PtGe2O6 (Pbcn) by HSE06 hybrid DFT → calculated band gap 3.6 eV
Ba4La2Cu5TiO14 (P4/mmm) by r2SCAN meta-GGA → calculated band gap 0.0 eV
CsPb5ScO12 (C2/m) by HSE06 hybrid DFT → calculated band gap 1.9 eV
ZnBe4O5 (Imm2) by r2SCAN meta-GGA → calculated band gap 4.7 eV
Ba3SiO (R-3) by r2SCAN+rVV10 → calculated band gap 0.0 eV; vs experiment: Ba3SiO (orthorhombic inverse perovskite, Pnma): band gap 0.62 eV (ceramic, 300 K, diffuse reflectance)
GaClF2 (P21/c) by r2SCAN+rVV10 → calculated band gap 4.9 eV
chalcopyrite cadmium silicon arsenide by HSEsol → calculated band gap 1.5 eV; vs experiment: band gap 1.55 eV (chalcopyrite)
Mn2Ti3O8 (P4332) by HSE06 hybrid DFT → calculated band gap 3.9 eV
arsenic selenide (As2Se3) (C2) by HSE06+D3 → calculated band gap 0.9 eV; vs experiment: As2Se3 (phase not stated): optical gap 1.78 eV (single crystal, 298 K, photon energy where absorption coefficient is 100 cm-1)
Al2SbAs (P63mc) by r2SCAN+rVV10 → calculated band gap 0.9 eV
LiFeSb2O7 (C2221) by r2SCAN+U → calculated band gap 2.0 eV
Y12ScMg45 (R-3m) by r2SCAN meta-GGA → calculated band gap 0.0 eV
MnP-type WP (Pnma) by HSE06 hybrid DFT → calculated band gap 0.0 eV; vs experiment: band gap 0 eV (a metal, no gap)
Ru7Nb3O20 (P2/c) by r2SCAN meta-GGA → calculated band gap 0.0 eV
SbAsTe2S (P21/c) by HSE06+D3 → calculated band gap 0.6 eV
NaIn3P2Te2 (P-4m2) by r2SCAN meta-GGA → calculated band gap 0.7 eV
K2TlSc3O6 (C2/m) by HSEsol → calculated band gap 3.8 eV
BaSr3Hf2O7S (Cmmm) by HSE06 hybrid DFT → calculated band gap 4.4 eV
KNbN2 (Pbca) by r2SCAN meta-GGA → calculated band gap 2.6 eV
CsRbTl2Te4 (I422) by r2SCAN+rVV10 → calculated band gap 0.5 eV
Ca2PbZrSi2O10 (P-1) by HSE06 hybrid DFT → calculated band gap 4.1 eV
Pb2HfO6 (Pbcn) by HSE06 hybrid DFT → calculated band gap 2.1 eV
KCu3Zr2O6 (C2/m) by HSEsol → calculated band gap 3.6 eV
Au7In8SbSe16 (Pm) by HSEsol → calculated band gap 1.7 eV